Computed values

compound, symmetry, case, method, remark, result, lab value
Nb2TaN3, "Amm2, No. 38", "point defect V_N^0 (next to 2 Nb and 4 Ta), vs. pure elements, 30 atoms/cell", PET-OMat-S (machine-learned potential), -, defect formation enthalpy ΔH_f 3.88 eV, -
Sc3SN2, "Immm, No. 71", -, MACE-MPA-0 (machine-learned potential), -, Hill shear modulus 104.7 GPa; VRH Young's modulus 253.0 GPa; maximum zone-centre vibrational frequency of the computational cell 477.7 1/cm; formation energy referenced to the Fm-3m phases of ScS and ScN 91.65 meV per atom; ν (Hill average) 0.208; polycrystalline longitudinal sound velocity 8.365 km s⁻¹, -
GeTi3O8, "C222, No. 21", -, PBE0, -, calculated largest gap near E_F 4.746 eV; calculated energy of the lowest unoccupied state relative to the highest occupied state 4.746 eV, -
NaNCO, R3m, "(11-20) surface, 5.2 Å film", HSE06@PBE, -, calculated bandgap 5.69 eV, -
hcp Sc (10-10), -, thickness t = 14.4 Å, SevenNet-l3i5 (machine-learned potential), -, surface energy γ 1.22 J m⁻², -
marcasite FeTe2, Pnnm, "(110) surface, 11.9 Å film", DFT (r2SCAN), doubtful, calculated bandgap 0.00 eV, bulk FeTe2 (Pnnm): band gap = 0.35 eV (electrical transport)
SiGe, I-4m2, "neutral Si vacancy (next to 4 Si), under -0.8% of biaxial strain in the (001) plane, 30-atom cell", DFT (PBEsol), -, average outward breathing displacement of the defect's nearest neighbours -0.470 Å; maximum displacement of a host atom from its unrelaxed position 0.480 Å, -
RhCoPt2, C2/m, "(010) surface, 6.7 Å film", DFT (PBEsol), -, DOS within ~0.2 eV of E_F 1.568 states/eV per atom; spin polarisation of the electronic states near the Fermi level -21.39 %; maximum site-projected spin moment 2.060 μ_B, -
Te2GeO6 (010), "P21/c, No. 14", thickness t = 6.9 Å, DFT (PBEsol), -, ⟨d_NN⟩ 1.907 Å; z_max − z_min of the slab's atomic positions 4.903 Å; minimum interatomic distance 1.829 Å, -
Al4CuAu (100), "I422, No. 97", thickness t = 6.1 Å, DFT (PBE), -, calculated bandgap 0.00 eV, -
Al2Ga2Sr (010), "Imm2, No. 44", thickness t = 8.9 Å, DFT (PBEsol), -, DOS within ~0.2 eV of E_F 0.439 states/eV per atom, -
Pb2Si2GeC3, "Fmm2, No. 42", -, optB88-vdW, doubtful: it includes the strain energy of another functional's geometry, formation energy referenced to the P-4m2 phases of PbSiGe2 and PbSiC2 133.1 meV per atom, -